DFT results

According to MACE-MPA-0 (machine-learned potential), RuMo (P3m1) has a volume of 14.9 Å³ per atom.
At the PBE+D3(BJ) level, B₂NP (P6̄m2, #187) shows a volume of 13.1 Å³ per atom.
According to GW (G0W0 from PBE), AlN (P6̄m2, #187) has a calculated band gap of 2.84 eV. Experiment gives AlN (phase not stated) a band gap of 6.2 eV (298 K, second group's measurement, ±0.1 eV, optical absorption).
At the PET-OMAD-S (machine-learned potential) level, LiPt₂ (Fd3̄m, #227) shows a formation energy of -0.36 eV per atom.
According to DFT-LDA, NaLaSn₂O₆ (Pmm2, #25) has a lattice constant a of 3.997 Å, a lattice constant b of 8.091 Å, a lattice constant c of 3.997 Å, a density of 6.363 g/cm³ and a mean distance to the nearest neighbour of 2.117 Å.
At the PET-OMAD-S (machine-learned potential) level, B₂Al₅As₅Sb₂ (R3m, #160) shows a shear modulus (Hill average) of 41.23 GPa and a Young's modulus (Hill average) of 104.5 GPa.
According to r²SCAN, TiMoCSi (R3m, #160) has a lattice constant a of 3.074 Å, a lattice constant c of 19.15 Å, a density of 5.848 g/cm³ and a mean distance to the nearest neighbour of 2.245 Å.
At the GGA-PBEsol level, RuCoAl2 (P4/mmm) (on the lattice of RuRhAl2) shows a density of states within about 0.2 eV of the Fermi level of 0.620 states/eV per atom, a mean Fermi velocity of 3.946 10⁵ m/s and a largest spin moment on one atom of 0.000 μB.
According to MACE-MPA-0 (machine-learned potential), EuCdZnP2 (P3m1) has an elastic constant C44 of 29.20 GPa.
According to PET-MAD-S 1.6 (machine-learned potential), LaAlO₃ (I4/mcm, #140) ([001] axis strained uniaxially by +3%) has a volume of 11.0 Å³ per atom. Experiment gives unstrained LaAlO3 (Pm-3m) a volume of 11.08 Å³/atom (diffraction).
According to HSE, Sr₄As₂O (I4/mmm, #139) has a calculated band gap of 1.83 eV.
At the rev-vdW-DF2 level, PbFeCO₂ (P4/mmm, #123) shows a net magnetic moment of 0.31 μB per atom.
At the r²SCAN level, Ge4ScBi3Te10 (Pm) (remark: doubtful) shows a calculated band gap of 0.51 eV.
According to GGA-PBEsol, α-PbF₂ (Pnma, #62) has a static dielectric constant of 37.6. Experiment gives PbF2 (fluorite, Fm-3m) a static permittivity of 29 (single crystal, 298 K).
At the vdW-DF level, ScYN₂ (C2/m, #12) (remark: doubtful: it includes the strain energy of another functional's geometry) shows a formation energy of -2.05 eV per atom.
At the GGA-PBE level, Al2PSb (P-4m2) shows a lowest optical phonon at the zone centre (negative if imaginary) of 98.39 cm⁻¹.
According to GGA-PBE, Hf₃ZrO₈ (Pmm2, #25) ((001) biaxial strain, ε = -0.8%) has a longest distance from Zr to its first shell of neighbours of 2.069 Å and a strain normal to the (001) plane of 0.351 %.
At the GGA-PBEsol level, K3TaNb2O9 (Cm) shows a volume of 12.8 Å³ per atom.
According to DFT-LDA, PbWS3Se (P3m1) (at 3 GPa) has a calculated band gap of 0.00 eV.
At the GGA-PBEsol level, szomolnokite (H₂FeSO₅) (C2/c, #15) (remark: not the ground state) shows a largest spin moment on one atom of 3.503 μB.
At the PET-OMat-S (machine-learned potential) level, YRu₂Si₂ (I4/mmm, #139) (at 4 GPa) shows a lowest optical phonon at the zone centre (negative if imaginary) of 143.1 cm⁻¹.
At the DFT-LDA level, Ni₄Cu₅Sn₃ (P3m1, #156) shows a volume of 12.7 Å³ per atom.
At the MACE-MPA-0 (machine-learned potential) level, Mg₃InGaO₆ (R3m, #160) ([0001] axis strained uniaxially by -1.5%) shows a volume of 12.1 Å³ per atom.
At the GGA-PBE level, Sr₂Cl₂BrI (R3m, #160) ((0001) biaxial strain, ε = +1.2%) shows a strain normal to the (0001) plane of -2.208 %.